[r2SCAN+D3(BJ)] rhombohedral WS2, (0001) plane strained biaxially by +4.5% (remark: without LO-TO splitting): highest-frequency Γ mode without LO–TO splitting = 422 cm^-1 [experiment: unstrained WS2 (P63/mmc): highest zone-centre phonon = 438.3 cm⁻¹ (powder, 300 K, infrared reflectance)]
[MS-PBEl] Al3CuTi2 (space group P3m1): volume = 16.0 Å³ per atom